r2SCAN meta-GGA predicts that the neutral Cl self-interstitial in RbKTl2Cl4 [P2/m, No. 10] (32-atom simulation cell) has a computed largest energy gap near the Fermi level of 3.560 eV and a computed HOMO-LUMO energy gap ΔEHL of 0.134 eV.
optB88-vdW gives a neutral Na-on-Lu antisite in NaCaLuH6 [P-6] (54-atom cell) a computed largest energy gap near the Fermi level of 3.329 eV and a computed HOMO-LUMO energy gap ΔEHL of 0.000 eV.
DFT (PBEsol) gives a Sb substitutional on Se in MgCd6SeTe6 [R3m, No. 160] (1 out of 4) a computed largest energy gap near the Fermi level of 0.648 eV and a computed HOMO-LUMO energy gap ΔEHL of 0.000 eV.
SCAN+rVV10 gives an Al substitutional on Mn in RbK2Mn2F7 [I4/mmm, No. 139] (1 out of 4) (remark: not the ground state; doubtful: the moment doesn't fit the electron count, so bands are partly filled on this k-mesh) a computed largest energy gap near the Fermi level of 2.011 eV and a computed HOMO-LUMO energy gap ΔEHL of 0.000 eV.
DFT (PBEsol) predicts that a neutral As vacancy in Cs2Sr2AsBi [P4mm] (24-atom cell) has a computed largest energy gap near the Fermi level of 0.497 eV and a computed HOMO-LUMO energy gap ΔEHL of 0.040 eV.
GW (G₀W₀@r2SCAN) predicts that a N substitutional on O (site 4 of 5) in ordered Mg0.2Zn0.8O [R3m, No. 160] (dopant: N, 6.67%) (remark: doubtful) has a computed largest energy gap near the Fermi level of 1.185 eV. In the lab, Mg0.2Zn0.8O (wurtzite, P63mc) shows a band gap of 3.58 eV (film, 300 K, UV-Vis transmittance and reflectance).
HISS gives CuAu-ordered copper indium disulfide a computed largest energy gap near the Fermi level of 1.814 eV and a computed HOMO-LUMO energy gap ΔEHL of 1.814 eV. Experiment gives CuInS2 (chalcopyrite, I-42d) a band gap of 1.5 eV.
GAM gives a neutral Zn antisite on the Cd site (site 1 of 3) in Cd3Zn4O7 [R3m, No. 160] (42-atom simulation cell) a computed largest energy gap near the Fermi level of 0.350 eV and a computed HOMO-LUMO energy gap ΔEHL of 0.350 eV.
r2SCAN meta-GGA gives a neutral O vacancy in NaTlO2 [P63/mmc] (32-atom cell) a computed largest energy gap near the Fermi level of 0.573 eV and a computed HOMO-LUMO energy gap ΔEHL of 0.573 eV.
B1WC predicts that Co substituting for Ni in NiC2O4 [P21/c] (1 in 4) (remark: not the ground state) has a computed largest energy gap near the Fermi level of 3.366 eV, a computed HOMO-LUMO energy gap ΔEHL of 3.366 eV, a M_tot per cell of 9 μ_B and a largest single-site spin moment (m_max) of 2.715 μ_B.
HSE06 hybrid DFT predicts that a Mn substitutional on Cr (6-fold site) in Cr3AgO8 [P-1, No. 2] (1 out of 9) has a computed largest energy gap near the Fermi level of 2.155 eV, a computed HOMO-LUMO energy gap ΔEHL of 2.155 eV, a M_tot per cell of 10 μ_B and a largest single-site spin moment (m_max) of 3.460 μ_B.
HSE06 hybrid DFT gives an As substitutional on S (next to 1 Ag, 1 Ge and 2 Rh) in AgRhGeS4 [Imma, No. 74] (1 out of 16) (remark: doubtful: the cell isn't fully relaxed) a computed largest energy gap near the Fermi level of 0.655 eV, a computed HOMO-LUMO energy gap ΔEHL of 0.000 eV, a M_tot per cell of 0.750 μ_B and a largest single-site spin moment (m_max) of 0.164 μ_B.